{"compound": "InGaB2N4", "space_group": "I-42m, #121", "system": "+0.8% biaxial strain parallel to (110)", "method": "DFT-PBEsol", "energy relative to the unstrained cell [meV/atom]": 1.874, "mean in-plane stress, positive in tension [GPa]": 4.311}
{"compound": "B2 AuMg", "space_group": "Pm-3m", "expt.": "volume 17.48 Å³/atom (diffraction)", "method": "MACE-MPA-0 (machine-learned potential)", "volume [Å³ per atom]": 18.0}
{"compound": "Zr3SSe5", "space_group": "P3m1", "system": "+1% biaxial strain in the (0001) plane", "method": "HSE06+D3(BJ)", "calculated band gap [eV]": 0.72}
{"compound": "AgBS2", "space_group": "I-42d, #122", "method": "MGGAC", "hole mass (harmonic mean over directions) [m_e]": 0.901}
{"compound": "SiSSe", "space_group": "C2/m, #12", "system": "at 2 gigapascals", "method": "r2SCAN+D3(BJ)", "lowest optical phonon at the zone centre (negative if imaginary) [cm⁻¹]": 83.79}
{"compound": "TiIr2Al", "space_group": "I4/mmm, #139", "method": "r2SCAN+SOC", "density of states within about 0.2 eV of the Fermi level [states/eV per atom]": 0.236, "mean Fermi velocity [10⁵ m/s]": 7.123}
{"compound": "CsPbTlCl6", "space_group": "P312, #149", "system": "(11-20) plane strained biaxially by +2%, remaining dimensions unchanged", "method": "r2SCAN+SOC", "calculated band gap [eV]": 2.43}
{"compound": "ScAgZnAl", "space_group": "F-43m, #216", "system": "+3% biaxial strain parallel to (001)", "method": "MACE-MPA-0 (machine-learned potential)", "remark": "without LO-TO splitting", "top optical phonon [cm⁻¹]": 237}